First-principles data

Formula  Space group  Case  Theory  Remark  Result  observed
Al5W2Ti  P4/mmm  uniaxial [110] strain of +1%, laterally clamped  HSE06 hybrid DFT  -  density of states within about 0.2 eV of the Fermi energy 0.334 states/eV per atom  -
Ni2Se  Cmcm  +2% uniaxial strain along [001]  r2SCAN meta-GGA  -  computed VBM–CBM gap 0.0 eV  -
VTe  Cmcm  -1% biaxial strain in the (001) plane  HSE06 hybrid DFT  -  largest on-site spin moment 2.454 Bohr magnetons  -
Cr2CdC  Cm  spins up-up-down  HISS  doubtful  atomic volume 14 Å³ per atom  -
La3Pt7Pd2  R-3m  -  PET-OMat-S (machine-learned potential)  without LO-TO splitting  top zone-centre optical mode 209 cm⁻¹  -
Ga2Te2ClBr  Cm  -  DFT-LDA  doubtful  me* 0.39 m₀  -
HgAuCsO2  Cmme  -  MACE-MPA-0 (machine-learned potential)  -  atomic volume 23 Å³ per atom  -
MoSi2  P6_422  in the TaSi2 lattice  GGA-PBEsol  -  mean nearest-neighbour distance 2.579 angstrom; mean distance d_avg of the 10 nearest atoms from the Mo site 2.688 angstrom  -
Al2Cr4SiC  P-6m2  -  DFT-LDA  -  density of states within about 0.4 eV of the Fermi energy 0.993 states/eV per atom; largest on-site spin moment 0.002 Bohr magnetons  -
La2HfRh4Si3  P-4m2  -  BEEF-vdW  -  ΔEf -1.0 eV per atom  -
Ir2Au3PtFe2  Pmmm  -  optB88-vdW  -  magnetization M 1.0 Bohr magnetons per atom  -
cubic double perovskite NbYBa2O6  -  uniaxial [111] strain of -0.5%  GGA-PBEsol  doubtful  me* 0.65 m₀  -
FeSc2CaO6  R-3  -  CHGNet 0.3.0 (machine-learned potential)  -  arithmetic mean of the Voigt and Reuss shear moduli 43.52 GPa; Hill Young's modulus EH 112.1 GPa; elastic stiffness constant C11 201.7 GPa; elastic stiffness constant C12 74.48 GPa; elastic stiffness constant C13 35.89 GPa; elastic stiffness constant C33 127.8 GPa  -
K5HBr4  R-3m  -  PET-MAD-S 1.6 (machine-learned potential)  -  ΔEf -1.7 eV per atom  -
Hg3SSe2  P3m1  uniaxial [0001] strain of -2%  MACE-MPA-0 (machine-learned potential)  -  atomic volume 29 Å³ per atom  -
MnV3Zn2O8  R-3m  under biaxial strain of +1.5% in the (0001) plane, other dimensions fixed  GGA-PBEsol  -  density of states within about 0.4 eV of the Fermi energy 0.613 states/eV per atom; spin polarization near the Fermi level 78.07 %; largest on-site spin moment 3.890 Bohr magnetons; elastic strain energy 4.971 meV/atom; average in-plane stress (tensile positive) 5.258 GPa  -
L12 Ni3Ti  Pm-3m  -  HSE12s  -  average Fermi velocity 2.648 10⁵ m/s  -
ZrTeFI  Pm  -  GW (G0W0@PBE)  -  computed VBM–CBM gap 1.6 eV  -
Bi3Se4  R-3m  -1% biaxial strain parallel to (0001)  DFT-LDA  -  atomic volume 27 Å³ per atom  unstrained Bi3Se4 (R-3m): volume 29.67 Å³/atom (diffraction)
V2CaO6  C2/m  -  HSE06 hybrid DFT  -  computed Eg^dir 4.619 eV  -
MgSiB4  Cmmm  -  GGA-PBEsol  -  density of states within about 0.4 eV of the Fermi energy 0.151 states/eV per atom; energy difference ΔE with respect to the P6/mmm ordered configuration -6.557 meV/atom  -
La2Ir4GaGe3  P-4m2  -  GGA-PBEsol  -  computed VBM–CBM gap 0.0 eV  -
Hf5Mn3  P4/mmm  -  vdW-DF3-opt1  -  density of states within about 0.2 eV of the Fermi energy 1.294 states/eV per atom  -
Ni2Cu3  P-3m1  -  DFT-LDA  -  computed VBM–CBM gap 0.0 eV  -